Simulation summary

Mn4Rh4Ir3PtSi4 (P-43m)
functional: LDA
magnetic moment per atom: 1.1 Bohr magnetons per atom

1T-HfSe₂, under +3.38% shear between [11-20] and [1-100]
functional: evGW@r2SCAN
theoretical direct band gap: 2.434 eV
experiment: unstrained HfSe2 (1T, P-3m1): smallest direct gap 2.02 eV (reflectivity)

Ge₂CuS₃ (P-3m1)
functional: LDA
average volume per atom: 17 Å3/atom

YFe2NiGa4 (R-3m)
functional: SevenNet-l3i5 (machine-learned potential)
ΔEf: -0.3 eV per atom

Cd3S2Te (Cm), +1.5% biaxial strain in the (001) plane
functional: PET-OMat-S (machine-learned potential)
strain energy per atom: 3.312 meV/atom
average in-plane normal stress (+ tensile, − compressive): 1.198 GPa

PbMn₂S₆ (P-31m)
functional: HSE06
remark: not the ground state
magnetic moment per atom: 0.5 Bohr magnetons per atom

CS₂ (P4₂/mnm)
functional: r2SCAN+D3(BJ)
average volume per atom: 27 Å3/atom

CoNi3GeSi3 (R3), +1.5% biaxial strain in the (0001) plane
functional: r²SCAN
lattice parameter along the a axis: 6.433 Å
c: 7.671 Å
ρ: 7.100 g/cc
mean NN distance: 2.348 Å
shortest Ni–neighbor distance in the first coordination shell: 2.352 Å
first-shell Ni bond distance (max.): 2.820 Å

VP (I4₁md)
functional: GGA-PBEsol
bulk modulus K: 195 GPa

Cr₅B₃ (I4/mcm), biaxially strained by +0.75% in the (001) plane
functional: r²SCAN
lattice parameter along the a axis: 5.451 Å
c: 9.816 Å
ρ: 6.660 g/cc
mean NN distance: 2.085 Å
shortest B–neighbor distance in the first coordination shell: 1.818 Å
first-shell B bond distance (max.): 2.454 Å
experiment: unstrained Cr5B3 (Cr5B3 type, I4/mcm): a = 5.46 Å

NaLiGeTeO₆ (R3), biaxially strained by +1% in the (0001) plane
functional: r²SCAN
strain energy per atom: 2.238 meV/atom
average in-plane normal stress (+ tensile, − compressive): 3.428 GPa

Pb₄GeSe₃Te₂ (R-3m), same cell size and shape as Pb₄SnSe₃Te₂
functional: GGA-PBEsol
theoretical band gap Eg: 0.3 eV